First-principles data

Calculations on EuMn2P2 (P-3m1) with hybrid DFT (HSE06) yield a calculated band gap of 0.10 eV. Experimentally, it has a band gap of 0.68 eV (trigonal CaAl2Si2-type, single crystal, 300 K, FTIR transmission).

Calculations on Ir2AgSn4 (R-3m) with DFT (r2SCAN) yield a DOS at the Fermi level of 0.40 per eV per atom.

With DFT (r2SCAN), we obtain for CaPd<sub>6</sub>Si<sub>4</sub> (P-6m2) a DOS at the Fermi level of 0.28 per eV per atom.

With r²SCAN+rVV10, we obtain for C<sub>6</sub>H<sub>18</sub>Cl<sub>4</sub>CoN<sub>2</sub> (P-1) a volume per atom of 10.6 A^3/atom. As measured, it has a volume of 11.26 Å³/atom (183 K, diffraction).